DFT results

Hf2SiGeO8 (I-4) by SevenNet-l3i5 (machine-learned potential) → formation energy from the elements -2.8 eV atom⁻¹
SnSSe, sheet, two layers, parallel, S over S by r²SCAN+D3(BJ) (remark: doubtful) → VBM depth below vacuum 6.2 eV
CoNiCu (P3m1) by PBE → magnetic moment per atom 0.7 Bohr magnetons per atom
BiSnSbTe4, atomically thin sheet by PET-OMAD-S (machine-learned potential) (remark: doubtful: it includes the strain energy of another functional's geometry) → formation energy from the elements -0.2 eV atom⁻¹
HfSTe, atomically thin sheet by SCAN → density of states within about 0.2 eV of the Fermi energy 0.154 states/eV per atom
NiFeB2 (Amm2) by PBE → density of states within about 0.4 eV of the Fermi energy 0.413 states/eV per atom, spin polarization near the Fermi level -1.52 %, largest local spin magnetic moment μ_spin 1.107 μB
PdAg (P3m1), periodic 2/2 multilayer by LDA (remark: doubtful) → density of states within about 0.4 eV of the Fermi energy 0.745 states/eV per atom
PbI2, atomically thin sheet by HSEsol → calculated E_g^dir 3.566 eV
FeNiSeTe (P3m1), 1 + 1 superlattice by PET-OMat-S (machine-learned potential) → volume per atom 18 Å³/atom
WTe2, atomically thin sheet by r2SCAN (remark: doubtful: it includes the strain energy of another functional's geometry) → formation energy from the elements -0.1 eV atom⁻¹
fcc Ti by PET-OMAD-S (machine-learned potential) → volume per atom 17 Å³/atom; vs experiment: Ti (P63/mmc): volume = 17.64 Å³/atom (diffraction)
MoSSe, atomically thin sheet, parallel bilayer, Se-on-S stacking by PBEsol (remark: doubtful) → conduction band minimum below the vacuum level 5.1 eV